Computed values

tetragonal ordered ZnTe₀.₂Se₀.₈ (space group I-4m2), (100) face by band alignment in G0W0 (on r2SCAN's bands) => G0W0 ionization potential 6.55 eV, one-shot GW electron affinity at the most stable facet 4.14 eV
cubic PtSbS (space group P2₁3) by r2SCAN+rVV10 => computed band gap 0.0 eV [experiment: band gap = 0 eV (a metal, no gap)]
ScRhTe (space group F-43m), (110) surface by r2SCAN+rVV10 => semilocal electron affinity χ = E_vac − E_C 2.80 eV, E_vac − E_VBM (semilocal DFT) 3.66 eV
orthorhombic CuGeAsTe (space group I2₁2₁2₁) by r2SCAN+rVV10 => formation energy 0.0 eV/atom
half-Heusler TiFeSb by r²SCAN => formation energy -0.4 eV/atom
MgSnN2 (space group Pna21) by HSE06 with spin-orbit coupling where it matters, over all directions => m_e* 0.21 mₑ
orthorhombic NiB (space group Cmcm) by r²SCAN => mean atomic volume 8 Å³/atom [experiment: volume = 8.02 Å³/atom (diffraction)]
monoclinic Bi₂OF₄ (space group C2/c) by r2SCAN+rVV10 => mean atomic volume 14 Å³/atom
orthorhombic Bi₂ZrO₅ (space group Pnma) by r²SCAN (remark: without LO-TO splitting) => highest-frequency Γ mode without LO–TO splitting 611 1/cm
orthorhombic Eu₃Pb₇ (space group Cmmm) by r²SCAN => mass density 10.45 g/cm³, E_compound − E_competing phases 22 meV atom⁻¹, E_coh per atom 3.15 eV/atom, N(E_F) 0.61 per eV per atom
orthorhombic ThFe₂SiC (space group Cmcm) by GGA-PBEsol => bulk modulus B 196 GPa
post-perovskite Fe₂O₃ (space group Cmcm), (011) face by r2SCAN+U+rVV10 => VBM depth below vacuum 6.8 eV [experiment: Fe2O3 (hematite (alpha, corundum type), R-3c): ionisation energy = 6.6 eV (film, photoelectron spectroscopy)]
orthorhombic LaMg₄In₂ (space group Pnnm) by r²SCAN => mean atomic volume 25 Å³/atom
cubic FeCo₇ (space group Fm-3m), dilute solid solution of palladium by r²SCAN => enthalpy of dissolution per Pd atom 0.29 eV, heat of solution of palladium at its solubility limit 0.37 eV, misfit volume of Pd 4.2 Å^3
tetragonal Mn₃₁VN₃₂ (space group I4/mmm) by r²SCAN => maximum on-site magnetic moment 3.40 μB, saturation magnetization 0.03 T, Fermi-level spin polarization magnitude 2 %, energy change from FM to the most stable non-FM ordering -121.7 meV per magnetic atom
rhombohedral Cs₂Na₂Bi (space group R-3m), (0001) face by r2SCAN+rVV10 => work function 2.3 eV